Q: What does BLYP give for 1T-ZrSe₂ (remark: it relaxed far from the starting structure)?
A: The highest phonon at Γ with LO-TO splitting is 235 cm⁻¹.

Task: estimate the r²SCAN result for BiSbTeSe₂ (space group R3m, No. 160) (at the r2SCAN+D4 geometry).
Answer: electronic permittivity 20.3
Measurements on BiSbTeSe2 (alloy, R-3m) find an electronic permittivity of 35 (in the basal plane, infrared reflectance and interference fringes).